First-principles data

Crystal  Space group  System  Theory  Remark  Result  measured
Ba4SiGe3  Cm  +1.6% [010] uniaxial strain  DFT-r2SCAN  -  DOS near E_F (about ±0.2 eV) 0.273 states/eV per atom; ΔE vs. the undeformed cell 1.384 meV per atom; uniaxial stress σ (positive in tension) 0.846 GPa  -
TiZnCd2  P4/mmm  -  WC  without LO-TO splitting  maximum zone-center phonon frequency (no LO-TO splitting) 238 1/cm  -
KO  Cmce  -1.5% uniaxial strain along [100]  DFT (LDA)  -  volume per atom 17.3 A^3/atom  unstrained KO (Cmce): volume = 19.10 Å³/atom (diffraction)
Cu3CS4  I-42m  -  PET-OMat-S (machine-learned potential)  -  lowest zone-centre optic mode frequency (negative when imaginary) 87.77 1/cm  -
2H-YCuO2  P63/mmc  -4.5% biaxial strain in the (0001) plane  DFT-PBEsol  -  energy at which optical absorption first reaches 10 per micrometre 2.842 eV; reflectance at 589 nm 19.39 %; index of refraction at 589 nm 2.573; extinction coefficient k at 589 nm 0.000; index of refraction at 193 nm 1.835  -
UZn2P2O10  C2/m  -  PET-OMat-S (machine-learned potential)  -  bulk modulus B_0 90 GPa  -
orthorhombic PdSi  -  -  optB88-vdW  -  DOS near E_F (about ±0.2 eV) 0.245 states/eV per atom  -
RuCo4NiGa2  R-3m  with the lattice vectors of RuCo4NiAl2  DFT-r2SCAN  -  net spin moment 1.00 Bohr magnetons per atom  -
Ta2Co2AlBi  I-42d  -  DD-PBE0  -  calculated band gap 1.12 eV  -
CrAl  Fd-3m  -  WC  -  formation enthalpy -0.09 eV atom⁻¹  -
Ca2CrTaO6  C2/m  -  DFT-r2SCAN  -  conduction-band effective mass 0.73 m₀  -
SrBi2SnO6  R3  (10-10) biaxial strain, ε = -2.4%  DFT-PBEsol  -  ΔE vs. the undeformed cell 4.137 meV per atom; mean biaxial stress (tension positive) -1.755 GPa  -
CuNi  Pmma  with the lattice vectors of CuPt  EAM (force field)  -  bulk modulus B_0 89 GPa  -
NiAg8In5  Amm2  -  DFT-r2SCAN  -  longest center-to-vertex distance in the Ni coordination polyhedron 3.111 Å  -
Co3Ge2  R-3m  -  DFT-PBEsol  -  DOS near E_F (about ±0.2 eV) 1.065 states/eV per atom; spin polarisation of the electronic states near the Fermi level -39.92 %; maximum local spin moment 0.302 μB  -
Fe3Pd3Pt2  Pmmm  -  DFT-PBEsol  -  ρ 13.29 g/cm3; average nearest-neighbour interatomic distance 2.645 Å; length of lattice vector a 3.802 Å; b-axis lattice constant 3.821 Å; lattice constant c 7.541 Å; avg. NN distance at the Pt site (12 neighbors) 2.686 Å  -
HfTa5C3Ge3  P3m1  -  DFT-r2SCAN  -  formation enthalpy 0.11 eV atom⁻¹  -
TiMo2S6  Cm  -  GFN1-xTB (tight binding)  -  calculated minimum direct band gap 0.176 eV  -
ZnGa2SnO6  P-6m2  -  r²SCAN+D3(BJ)  -  volume per atom 11.4 A^3/atom  -
MnFe3Ni12  P4/mmm  -  MEAM (force field)  -  volume per atom 11.2 A^3/atom  -
Sr2RuRhO6  R-3  -  DFT-HSE06  doubtful: it includes the strain energy of another functional's geometry  formation enthalpy -1.86 eV atom⁻¹  -
Cu4Cd3GeBi4  P-43m  -  PET-OMAD-S (machine-learned potential)  -  volume per atom 21.8 A^3/atom  -
Al7PAs2Sb4  R3m  -  DFT-PBEsol  -  formation enthalpy -0.22 eV atom⁻¹  -
Rh4CuAl3  Pmmm  -  OFR2  -  calculated band gap 0.00 eV  -